Calculated properties

At the r²SCAN level, a (110) slab of ordered MgZr0.5Ti0.5 (ca. 8 Å thick) shows a density of states within about 0.2 eV of the Fermi energy of 1.032 states/eV per atom.
According to MS0, Al substituting for N in CuBC4N4 in P-43m (1 in 16) has a net spin magnetization integrated over the cell of 2 Bohr magnetons and a largest on-site spin moment of 0.779 Bohr magnetons.
According to r²SCAN, the neutral point defect O_i in cubic Ta7Ir in No. 200 (32-site supercell, μ_Ir at the Ir-rich limit) has an energy of formation of -2.29 eV.
According to GGA-PBEsol, the (11-20) face of hexagonal KCuTe in No. 194 (film 11.0 angstroms in thickness) has a computed E_g of 1.32 eV.
At the HSE level, Cd5ZnS4Se2 in Pmm2 shows a computed maximum gap around the Fermi energy of 1.927 eV and a computed occupied-unoccupied gap of 1.927 eV.
At the GGA-PBEsol level, the neutral point defect Cu_i in orthorhombic Cu2O3 (copper sesquioxide) in No. 65 (cell size N_atoms = 30) shows a density of states within about 0.4 eV of the Fermi energy of 0.661 states/eV per atom, a net spin magnetization integrated over the cell of 0.000 Bohr magnetons and a largest on-site spin moment of 0.000 Bohr magnetons.
According to GGA-PBEsol, the point defect Mg_Ag in tetragonal Pt6AgSn in No. 123 (1 out of 4) has a density of states within about 0.4 eV of the Fermi energy of 0.808 states/eV per atom.
According to GGA-PBEsol, monoclinic Na3Ag2AuC6 in No. 12 has a harmonic mean of the directional hole effective masses of 0.860 mₑ, a VRH shear modulus G of 22.06 GPa, a VRH-averaged elastic modulus E of 56.82 GPa, a highest Γ-point phonon frequency of the simulation cell of 1988 cm^-1, a mixing energy relative to NaAgC2 and NaAuC2 in the P4/mmm structure of -1.726 meV atom⁻¹ and a Poisson's ratio from the Hill-averaged bulk and shear moduli of 0.288.
According to GGA-PBEsol, CoNiCu6Al4 in C2/m has a net spin moment of 0.16 μB/atom.
According to HSE, the point defect Zn_Li in tetragonal LiSrBi in No. 129 (1 out of 8) (remark: doubtful: it includes the strain energy of another functional's geometry) has an energy of substitution of 1.50 eV.
At the SOGGA level, the point defect Pt_Ga in tetragonal Ga2Se2Te in No. 109 (1 out of 16) shows a net spin magnetization integrated over the cell of 0.999 Bohr magnetons and a largest on-site spin moment of 0.314 Bohr magnetons.
According to r²SCAN, rhombohedral CsBiSTe in No. 160 has a computed minimum vertical band gap of 1.734 eV.
Experimentally, In2Si2O7 (C2/m) has a volume of 11.89 Å³/atom (300 K, diffraction). At the r²SCAN level, thortveitite-type indium pyrosilicate shows a cell volume per atom of 12.0 Å³ per atom.
At the r²SCAN+SOC level, the point defect Ge_Si (3-fold site) in trigonal Yb3Si5 in No. 157 (1 out of 15) (remark: doubtful: it includes the strain energy of another functional's geometry) shows an energy of substitution of 0.11 eV.
According to GGA-PBEsol, the point defect Al_Sn (site 2 of 2) in rhombohedral Sn2BiTaO6 in No. 146 (1 out of 8) (remark: doubtful: it includes the strain energy of another functional's geometry) has an energy of substitution of -1.35 eV.
According to GGA-PBEsol, the point defect Pb_Sc in monoclinic CaScAuTe3 in No. 11 (1 out of 4) has a unit cell dimension a of 8.125 angstrom, a lattice constant b of 4.159 angstrom, a unit cell dimension c of 9.948 angstrom, an average bond length at the dopant site (8 nearest neighbors) of 3.254 angstrom and a volumetric strain based on volume per atom of 4.233 %.